Calculations on β-beryllium monoxide (uniaxial [100] strain of -1%) with MACE-MPA-0 (machine-learned potential) yield a volume of 7.2 Å3/atom. Measurements on unstrained BeO (P42/mnm) find a volume of 6.97 Å³/atom (diffraction).